formula  symmetry  functional  result  expt.
tetragonal ScTaO₄  I4̄m2, tetragonal  PBEsol  volume 13.1 Å³/atom  -
β-SnS  -  HSE06@PBE  computed band gap 0.71 eV  SnS (alpha-SnS, orthorhombic Pnma): band gap 1.05 eV
rhombohedral Ga₂Te₃  R3̄m, rhombohedral  LDA (VWN)  density of states within about 0.2 eV of the Fermi level 0.366 states/eV per atom  -
rhombohedral Pd₃In₂PCl  R3m, rhombohedral  SevenNet-l3i5 (machine-learned potential)  volume 19.4 Å³/atom  -